Calculated properties

1. Nb3CsO8 (space group P2_1/m): DD-RSH-CAM with spin-orbit coupling calculated excess of the least direct gap over the band gap by DD-RSH-CAM 0.07 eV
2. MoPtNbS7 (space group C2/m), (001) surface: r²SCAN+D4 work function 5.98 eV
3. SnCaSe2 (space group R-3m): HSE calculated least direct gap 1.46 eV, calculated band gap with spin-orbit coupling 1.40 eV
4. Zr7N8 (space group P-1), dilute Ir solute: r²SCAN heat of solution of Ir 2.94 eV, heat of solution of Ir at saturation 3.03 eV, change of volume by one atom of Ir -4.3 Å³
5. Y3PdGe3 (space group C2/m): r²SCAN formation energy -1.01 eV/atom
6. RuNiSc (space group Imma), (013) surface, without spin polarization: r²SCAN work function 3.88 eV
7. Ta2SrLi2O7 (space group I4/mmm): r²SCAN volume 11.8 Å³/atom [observed: volume = 11.83 Å³/atom (diffraction)]
8. AlGeP (space group Imm2): r²SCAN+rVV10 magnetic moment 0.00 μB/atom